{"compound": "AgAuIn2", "space_group": "Amm2", "method": "r²SCAN", "remark": "doubtful", "avg. Fermi velocity vF [10⁵ m/s]": 11.71}
{"compound": "tantalum monoxide", "space_group": "R-3m", "method": "GGA-PBEsol", "average volume per atom [A^3/atom]": 11, "experiment": "TaO (Fm-3m): volume 10.81 Å³/atom (diffraction)"}
{"compound": "Tl2Li3I5", "space_group": "C2/m", "method": "r²SCAN", "hole effective mass mh* harmonically averaged over directions [m0]": 0.668, "Γ-point frequency of the computational cell's topmost phonon branch [cm^-1]": 308.7}
{"compound": "ordered Mg0.5Zn0.5Sc", "space_group": "Fm-3m", "method": "HSE", "stiffness matrix element C44 [GPa]": 65.70, "Poisson's ratio (Voigt–Reuss–Hill average)": 0.237, "longitudinal wave speed cL in a polycrystal [km/s]": 5.685, "S-wave velocity of the polycrystalline material [km/s]": 3.340, "Debye characteristic temperature from elastic data [K]": 400.7}